tetragonal MoRu intermetallic in No. 123, with the lattice vectors of NbRu / DFT-PBEsol / density of states within about 0.2 eV of the Fermi level: 1.628 states/eV per atom / mean Fermi velocity: 3.914 10⁵ m/s
rhombohedral GaBAs$_2$ in No. 160 / WC (remark: doubtful: it includes the strain energy of another functional's geometry) / formation energy: 0.05 eV/atom
hexagonal molybdenum mononitride in No. 194, biaxially strained by -3% in the (0001) plane / PET-OMat-S (machine-learned potential) / energy relative to the unstrained cell: 40.53 meV/atom / mean in-plane stress, positive in tension: -22.43 GPa
hexagonal Co$_2$Au intermetallic in No. 194, 6 GPa / DFT-PBEsol / density of states within about 0.2 eV of the Fermi level: 1.528 states/eV per atom / spin polarisation near the Fermi level: -79.41 % / largest spin moment on one atom: 1.781 μB
monoclinic MoCrSb$_4$ (molybdenum chromium antimonide) in No. 3, biaxially strained by -1% in the (010) plane / PET-OMat-S (machine-learned potential) / volume: 23.1 Å³/atom
hexagonal AlCu intermetallic in No. 187, with the lattice vectors of TiCu / DFT (LDA) / density of states within about 0.2 eV of the Fermi level: 0.263 states/eV per atom / mean Fermi velocity: 9.774 10⁵ m/s
Cs₂O₆S₂Zn in R3̄m, #166 / MACE-MPA-0+D3(BJ) (machine-learned potential) / bulk modulus: 47 GPa
tetragonal Au$_2$CrF$_6$ (gold chromium fluoride) in No. 136 / PBE+U / formation energy: -1.76 eV/atom
monoclinic K$_2$PbSnO$_3$ (potassium lead tin oxide) in No. 5, biaxially strained by -1% in the (001) plane / PBE+D3(BJ) / volume: 21.1 Å³/atom
orthorhombic Gd$_2$GeSi in No. 38 / PET-OMat-S (machine-learned potential) (remark: without LO-TO splitting) / highest zone-center phonon frequency: 245 cm-1
monoclinic rubidium tellurite in No. 12, biaxially strained by -2% in the (010) plane / DFT-PBEsol / lattice constant a: 11.39 Å / lattice constant b: 6.537 Å / lattice constant c: 7.305 Å / density: 4.256 g/cm³ / mean distance to the nearest neighbour: 2.204 Å / shortest distance from O to its first shell of neighbours: 1.865 Å
monoclinic TiMoTe$_4$ (titanium molybdenum telluride) in No. 12, -2% [010] uniaxial strain / rev-vdW-DF2 / volume: 25.7 Å³/atom
orthorhombic Ag$_5$PS$_4$Cl$_2$ in No. 38 / DFT-PBEsol (remark: doubtful) / hole mass (harmonic mean over directions): 0.884 m_e
monoclinic ScCu$_2$InO$_4$ (scandium copper indium oxide) in No. 12 / optB86b-vdW (remark: doubtful: it includes the strain energy of another functional's geometry) / formation energy: -1.89 eV/atom
SbTaS4 in P-6m2 / r2SCAN+rVV10 (remark: doubtful: it includes the strain energy of another functional's geometry) / formation energy: -0.56 eV/atom
tetragonal Sr$_2$HfTiO$_6$ (strontium hafnium titanium oxide) in No. 87, biaxially strained by +2.4% in the (110) plane / DFT (LDA) / energy relative to the unstrained cell: 17.84 meV/atom / mean in-plane stress, positive in tension: 9.243 GPa
tetragonal MnCuZnAl intermetallic in No. 99 / DFT (LDA) / net magnetic moment: 0.59 μB/atom
tetragonal NbVC$_2$ (niobium vanadium carbide) in No. 123 / AM05 (remark: doubtful: it includes the strain energy of another functional's geometry) / formation energy: -0.49 eV/atom
orthorhombic platinum silicide / WC / density of states within about 0.4 eV of the Fermi level: 0.255 states/eV per atom
monoclinic Y$_4$AsO$_4$Cl in No. 10, +0.5% [010] uniaxial strain / DFT-r2SCAN / volume: 17.2 Å³/atom
monoclinic MnFe$_2$ intermetallic in No. 12, biaxially strained by -0.75% in the (001) plane / MEAM (force field) / volume: 11.9 Å³/atom
rutile MoO2 in P42/mnm, -2% uniaxial strain along [110] / DFT-PBE / volume: 11.5 Å³/atom; vs lab value: unstrained MoO2 (P42/mnm): volume 11.02 Å³/atom (diffraction)
orthorhombic GeSi$_2$O$_6$ in No. 21 / DFT (LDA) / formation energy: -2.71 eV/atom
A7 antimony, biaxially strained by +2% in the (0001) plane / CHGNet 0.3.0 (machine-learned potential) / volume: 30.7 Å³/atom; vs lab value: unstrained Sb (R-3m): volume 29.96 Å³/atom (4 K, diffraction)
t-tellurium / rSCAN / computed smallest direct gap: 0.504 eV; vs lab value: band gap 0.33 eV
tetragonal RuCoSi$_4$ (ruthenium cobalt silicide) in No. 123 / PET-OMat-S (machine-learned potential) / formation energy: -0.35 eV/atom
monoclinic La$_3$AlO$_6$ (lanthanum aluminum oxide) in No. 6 / DFT-r2SCAN (remark: doubtful) / mean electron effective mass: 0.99 m_e
monoclinic VLiP$_3$O$_{10}$H in No. 5 / DFT-PBE / computed band gap: 0.00 eV
GaAl3P3As in R3m, +2% uniaxial strain along [0001] / DFT (LDA) / hole mass (harmonic mean over directions): 0.285 m_e
TiSeTe, freestanding sheet / DFT-PBEsol (remark: doubtful: the smearing may have much effect on the result) / mean in-plane Young's modulus of the sheet: 19.01 N/m
tetragonal HfZrCu$_6$B (hafnium zirconium copper boride) in No. 99 / DFT-PBE / volume: 13.7 Å³/atom
cadmium telluride, +0.5% [111] uniaxial strain / DFT-HSE06 / computed band gap: 1.39 eV; vs lab value: unstrained CdTe (cubic, F-43m): band gap 1.44 eV (direct)